DFT results

beta-PbF2, silver substituting for lead, 1 in 8; r²SCAN (remark: doubtful: it includes the strain energy of another functional's geometry); substitution energy E_sub: 4.6 eV
Ag2ReCl6 (R-3); rVV10 (remark: not the ground state); lattice constant a: 6.563 Å; c lattice constant: 16.89 Å; vs observed: a = 6.573, c = 16.731 Å (293 K, diffraction)
NiCo2Fe3 (Cmmm); EAM (force field) (remark: doubtful: it relaxed to a cell whose proportions differ from the given one's by over 8%; without LO-TO splitting); highest optical phonon frequency at Γ: 310 cm-1
Sb2Te3 (R-3m), neutral antimony vacancy defect, 35-atom cell, Te-rich; rev-vdW-DF2 (remark: doubtful: it includes the strain energy of another functional's geometry); formation enthalpy: 1.0 eV